Formula; Symmetry; System; Method; Remark; Volume [Å³/atom]; experiment
PdCrSe4; P2/m; non-spin-polarized; rev-vdW-DF2; -; 19.7; -
CdSn2S3; I4/mmm; -; DFT-PBEsol; -; 22.6; -
C10H10Cl2HgN6O2; P-1; pressure: 0.5 GPa; r²SCAN+D3(BJ); -; 10.5; C10H10Cl2HgN6O2 (P-1) at ambient pressure: volume 11.54 Å³/atom (298 K, diffraction)
Co2Ni3Cu2Al7; Amm2; (010) plane strained biaxially by -2%; DFT-r2SCAN; -; 11.5; -
Sn4S3Te; Amm2; (100) plane strained biaxially by +1.6%; optB88-vdW; -; 27.9; -
Na2Al2As3; P21/c; +2.4% biaxial strain in the (010) plane; PET-MAD-S 1.6 (machine-learned potential); -; 23.7; unstrained Na2Al2As3 (P21/c): volume 22.70 Å³/atom (diffraction)
Sn2Te3; R-3m; (0001) plane strained biaxially by +3%; r²SCAN+rVV10; doubtful: it relaxed to a cell whose proportions differ from the given one's by over 8%; 32.7; -
SnGeSeTe; R3m; +2% biaxial strain in the (10-10) plane; DFT (LDA); -; 26.2; -
HfTi3Se8; C2/m; -; GFN1-xTB (tight binding); doubtful: it relaxed to a cell whose proportions differ from the given one's by over 8%; 20.4; -
Cu3Au-type TiIr3; -; pressure: 6 GPa; PET-OMat-S (machine-learned potential); -; 14.3; TiIr3 (Pm-3m) at ambient pressure: volume 14.21 Å³/atom (diffraction)
MnS2; P63mc; parallel spin alignment; DFT (LDA); -; 15.3; MnS2 (Pa-3): volume 18.76 Å³/atom (diffraction)
Zn3CdHgSeTe4; Pm; uniaxially strained by -1.5% along [010]; DFT-PBEsol; -; 29.2; -
Al2Ga2S5Se; C2; -; DFT-PBEsol; -; 18.1; -
ramsdellite TiO2; Pnma; -1% biaxial strain in the (100) plane; SevenNet-0 (machine-learned potential); -; 11.7; unstrained TiO2 (Pnma): volume 11.43 Å³/atom (diffraction)
Mg2NiGaO6; R3; (0001) plane strained biaxially by +0.5%; DFT-r2SCAN; -; 9.6; -
VMn2Si; P4/mmm; (001) plane strained biaxially by +1.5%; CHGNet 0.3.0 (machine-learned potential); doubtful: it relaxed to a cell whose proportions differ from the given one's by over 8%; 11.5; -